crystal; space group; theory; remark; energy of formation [eV per atom]; lab value
TaCo; Cmcm; BEEF-vdW; -; -0.21; -
KLi2BN2; I4/mmm; r2SCAN+D3(BJ); doubtful: it includes the strain energy of another functional's geometry; -0.90; -
Rb2TlI3; Immm; r²SCAN; -; -1.52; -
HfV2Ga4; I4/mmm; SG4; -; -0.44; -
HfZr4Se10; P-3m1; r2SCAN+rVV10; -; -1.57; -
SrCuSi; I41md; PBEsol; -; -0.33; -
Sc3Te2S2; C2/m; TM; doubtful: it includes the strain energy of another functional's geometry; -1.66; -
In3Ga3PAs5; Pmm2; PET-OMAD-S (machine-learned potential); -; -0.24; -
Sn2ZrF8; C2/m; HSE06; doubtful: it includes the strain energy of another functional's geometry; -3.01; -
CaZn3O4; R3m; LDA; -; -1.92; -
Ca2Ge2Te3Se; Pm; PBEsol; -; -0.86; -
HfTaCu; I4mm; AM05+SOC; doubtful: it includes the strain energy of another functional's geometry; 0.06; -
La2PdZn; Amm2; HSE06; doubtful: it includes the strain energy of another functional's geometry; -0.61; -
TiNi (titanium nickelide); Pnma; PBEsol; -; -0.42; TiNi (Pm-3m): formation enthalpy = -62.19 kJ/mol (solution calorimetry in liquid Al)
LiZn2InO4; I-42m; r2SCAN+D3(BJ); -; -1.76; -
Hg3S2Te; P63mc; LDA; doubtful: it includes the strain energy of another functional's geometry; -0.19; -